Computed values

With DFT (PBEsol), we obtain for MgZrP2 (R-3m) (remark: without LO-TO splitting) an ω_max(Γ) of 329 cm^-1. Calculations on V3B4 (Immm) (in the Ti3B4 lattice) with HSE03 yield an average DOS within approximately ±0.2 eV of the Fermi level of 0.401 states/eV per atom. With DFT (PBEsol), we obtain for AsCrF6 (R-3) a Voigt–Reuss–Hill shear modulus of 28.11 GPa, a polycrystalline Young's modulus (Hill) of 59.36 GPa, a C11 of 52.16 GPa, a C12 of -15.37 GPa, a C13 of 21.78 GPa and a C33 of 76.65 GPa. With SevenNet-l3i5 (machine-learned potential), we obtain for BaSrAuZn (R3m) a lowest optical phonon frequency at Γ (imaginary shown as negative) of 42.29 cm^-1. Calculations on Ag2Ga2S3Te (C2) ((010)-plane biaxial strain: +1.5%, cell clamped out of plane) with HSE06 hybrid DFT yield a lowest optical phonon frequency at Γ (imaginary shown as negative) of 35.84 cm^-1. Calculations on FeCo2Pt (P4/mmm) with HISS (remark: doubtful: it relaxed to a cell whose proportions differ from the given one's by over 8%) yield an average DOS within approximately ±0.2 eV of the Fermi level of 0.290 states/eV per atom, an electron spin polarization in an energy window around EF of -49.18 %, a C11 of 56.51 GPa, a C12 of 379.3 GPa, a C13 of 107.8 GPa and a C33 of 243.3 GPa. With vdW-DF2, we obtain for Ba2LuPO6 (Fm-3m) a Poisson's ratio (Hill) of 0.249, a polycrystalline longitudinal elastic wave velocity vl of 6.004 km s⁻¹, a vt (polycrystal) of 3.472 km s⁻¹ and a Debye temperature (elastic) of 480.5 K. As measured, Fe0.25Pt0.75 (alloy, Fm-3m) has a saturation moment per atom of 0.94 μB (4.2 K, magnetization). With rVV10, we obtain for FePt3 (P4/mmm) a total magnetic moment per atom of 0.00 μB/atom. Calculations on Ta4W (R-3m) with r2SCAN meta-GGA yield a V/N of 17.5 Å^3/atom. Calculations on Pb5Si3 (Pm) with vdW-DF2 (remark: doubtful: it includes the strain energy of another functional's geometry) yield a formation energy per atom of 0.49 eV/atom. Calculations on CsYSnCl6 (P312) (-0.75% biaxial strain parallel to (0001)) with r2SCAN meta-GGA yield a strain along the (0001) plane normal of 1.321 %. With r2SCAN meta-GGA, we obtain for RhAg2Ga (P4/mmm) a resistivity–mean free path product in the basal plane of 16.28 10⁻¹⁶ Ω m² and a c-axis resistivity scaling figure of merit (ρ0λ) of 35.39 10⁻¹⁶ Ω m². Calculations on CaB2HfO6 (R-3c) with MACE-MPA-0 (machine-learned potential) (remark: without LO-TO splitting) yield an ω_max(Γ) of 1181 cm^-1. Calculations on Ca2Cu3Sn (R-3m) with DFT (PBEsol) (remark: without LO-TO splitting) yield an ω_max(Γ) of 211 cm^-1. With r2SCAN+rVV10, we obtain for NbPdGe (I4/mmm) a calculated energy band gap of 0.00 eV. Calculations on Hf4CoP (I422) with HISS yield a V/N of 17.6 Å^3/atom. Calculations on pyrargyrite (Ag3SbS3) (R3c) with HSE06 hybrid DFT yield a calculated min. direct gap of 2.579 eV. With HISS, we obtain for HfMo3C4 (Cmmm) a V/N of 10.5 Å^3/atom. With HSE06 hybrid DFT, we obtain for MnAu3S4 (I-42m) (remark: doubtful) a formation energy per atom of -0.01 eV/atom. Calculations on K2NaIrF6 (Fm-3m) with r2SCAN meta-GGA yield a formation energy per atom of -2.54 eV/atom. With optB88-vdW, we obtain for ScHfPtPd (F-43m) (remark: doubtful: it includes the strain energy of another functional's geometry) a formation energy per atom of -1.04 eV/atom. Calculations on YAg2Zn2 (I4/mmm) with r2SCAN meta-GGA yield a calculated energy band gap of 0.00 eV. Experimentally, La2S3 (phase not stated) has a band gap of 2.91 eV. With HISS+SOC, we obtain for La2S3 (C2/c) a calculated energy band gap of 3.30 eV. With r2SCAN meta-GGA, we obtain for Ti3V3Mo2WCo3 (Imm2) an average DOS within approximately ±0.4 eV of the Fermi level of 0.711 states/eV per atom, a highest Γ-point phonon frequency of the simulation cell of 323.5 cm^-1 and a mixing energy relative to TiVMoCo and TiVWCo in the F-43m structure of -0.225 meV per atom. Calculations on Cd7S4Se3 (Imm2) with PET-MAD-S 1.6 (machine-learned potential) yield a Voigt–Reuss–Hill shear modulus of 15.07 GPa, a polycrystalline Young's modulus (Hill) of 41.45 GPa, a Poisson's ratio (Hill) of 0.375, a polycrystalline longitudinal elastic wave velocity vl of 3.845 km s⁻¹, a vt (polycrystal) of 1.719 km s⁻¹ and a Debye temperature (elastic) of 192.9 K. As measured, CsPbF3 (Pm-3m) has a volume of 22.12 Å³/atom (diffraction). Calculations on cubic CsPbF3 (Pm-3m) with PET-MAD-S 1.6+D3(BJ) (machine-learned potential) yield a V/N of 22.3 Å^3/atom. Calculations on Sc2S3 (P21/m) with DFT (PBEsol) yield a lowest optical phonon frequency at Γ (imaginary shown as negative) of 79.80 cm^-1, a mean phonon thermal conductivity κph at a temperature of 300 K of 4.548 W/(m·K) and an average lattice thermal conductivity of the isotopically pure crystal at 300 K of 4.560 W/(m·K). Calculations on Be2CdZn2Te5 (I-4m2) with HSE06 hybrid DFT yield a calculated energy band gap of 2.35 eV. With r2SCAN meta-GGA, we obtain for LaCo2In2B (P4/mmm) a density of 7.903 g/cm3, a mean nearest-neighbour (NN) spacing of 2.409 Å, a cell parameter a of 4.145 Å, a cell length c of 6.082 Å and a mean bond length between the In site and its 4 nearest neighbours of 2.597 Å. Calculations on Mo2InSn3 (Fmm2) with PET-OMat-S (machine-learned potential) yield a Voigt–Reuss–Hill shear modulus of 59.72 GPa, a polycrystalline Young's modulus (Hill) of 150.5 GPa, a Poisson's ratio (Hill) of 0.260, a polycrystalline longitudinal elastic wave velocity vl of 4.609 km s⁻¹, a vt (polycrystal) of 2.624 km s⁻¹ and a Debye temperature (elastic) of 314.0 K. With HSE06 hybrid DFT, we obtain for CaNiSe2 (Cmcm) (remark: without LO-TO splitting) an ω_max(Γ) of 315 cm^-1. Calculations on W3CrSi2C6 (P3m1) with r2SCAN meta-GGA yield a total magnetic moment per atom of 0.21 μB/atom.